Calculated properties

r2SCAN predicts that Ba2TaO3N (Cmme) has a calculated density of 7.53 g cm⁻³, an E_compound − E_competing phases of -61 meV per atom and a cohesive energy per atom of 6.37 eV/atom.
r2SCAN predicts that RbFe2Pd2As2 (C2/m) has a max. atomic moment of 3.08 μ_B, a saturation magnetic polarisation J_s of 0.00 T, a magnitude of the spin polarisation P at the Fermi energy of 0.0 % and an energy by which FM order is favored over the best competing order of -9 meV per magnetic atom.
HSE06 gives tetragonal KI2 (I4/mmm) a computed band-gap energy of 1.99 eV.
r2SCAN gives orthorhombic LiMnP (Imma) a total magnetic moment per atom of 0.00 μB per atom.
r²SCAN+D4 gives rhombohedral LuAc3Te6 (R-3c) an E_form of -1.76 eV/atom.
r2SCAN gives tetragonal PuMnH8 (P-4n2) a max. atomic moment of 4.43 μ_B, a saturation magnetic polarisation J_s of 0.82 T and an energy by which FM order is favored over the best competing order of 3.5 meV per magnetic atom.
r2SCAN gives Ca2RhNbO6 (P21/c) a calculated density of 5.28 g cm⁻³, an E_compound − E_competing phases of -1 meV per atom and a cohesive energy per atom of 5.99 eV/atom.
r2SCAN gives tetragonal Sm2Rh2Cd (P4/mbm) (remark: 4f moments left out) a total magnetic moment per atom of 0.00 μB per atom.
r²SCAN+U gives monoclinic Na2CuMnF6 (P21/c) a cell volume per atom of 12.0 Å^3/atom.
r2SCAN predicts that cotunnite-type strontium dihydride (Pnma) has a calculated density of 3.34 g cm⁻³, an E_compound − E_competing phases of -573 meV per atom and a cohesive energy per atom of 2.82 eV/atom. Experimentally, it has a density of 3.27 g/cm³ (distorted PbCl2 type) and a cohesive energy of 2.69 eV per atom.
PBE predicts that tetragonal CsCaIBr2 (P4/mmm) has a total magnetic moment per atom of 0.00 μB per atom.
r2SCAN gives orthorhombic UVS3 (Pnma) a max. atomic moment of 2.16 μ_B and a saturation magnetic polarisation J_s of 0.59 T.
r2SCAN gives tetragonal ThMn2Ge2 (I4/mmm) a max. atomic moment of 3.60 μ_B, a saturation magnetic polarisation J_s of 0.00 T, a magnitude of the spin polarisation P at the Fermi energy of 0.0 % and an energy by which FM order is favored over the best competing order of -134.8 meV per magnetic atom. When ThMn2Ge2 (phase not stated) is measured, the ordered moment is 1.8 μB (for Mn, 80 K, approximate, common to the compound series, neutron diffraction).
r²SCAN+U predicts that La3FeO5 (P63mc) has a total magnetic moment per atom of 0.00 μB per atom.
r²SCAN+rVV10 gives tetragonal NaBa2GdTe4 (I-42d) (remark: the magnetic order is undecided) a max. atomic moment of 7.05 μ_B, a saturation magnetic polarisation J_s of 0.24 T and an energy by which FM order is favored over the best competing order of 0.0 meV per magnetic atom.
r²SCAN+U predicts that triclinic NaCa2Fe2O5 (P1) has an E_form of -2.28 eV/atom.
PBE gives orthorhombic LaAu2Ga (Cmcm) a cell volume per atom of 21.8 Å^3/atom.
r2SCAN gives hexagonal GdCo3Al2 (P6/mmm) a cell volume per atom of 14.8 Å^3/atom.
r²SCAN+rVV10 gives Sc2CF2 (P63mc) a shear modulus G of 56 GPa and a modulus of elasticity of 134 GPa.
r2SCAN gives Ti3C2N (P-3m1) a cell volume per atom of 9.9 Å^3/atom.
r²SCAN+rVV10 predicts that trigonal VW4S8Cl2 (P3m1) has an E_form of -1.02 eV/atom.
r2SCAN predicts that rhombohedral NaScTi2O6 (R3) has an E_form of -3.27 eV/atom.
PBE gives CsFeO2 (Pnma) a calculated density of 4.84 g cm⁻³ and a cohesive energy per atom of 4.47 eV/atom.
r2SCAN predicts that MnCoRhSb (F-43m) has a max. atomic moment of 3.88 μ_B, a saturation magnetic polarisation J_s of 1.19 T, a magnitude of the spin polarisation P at the Fermi energy of 100 % and an energy by which FM order is favored over the best competing order of 129 meV per magnetic atom. Experiment gives MnCoRhSb (alloy, F-43m) a saturation moment per atom of 1.375 μB (5 K, SQUID magnetometry).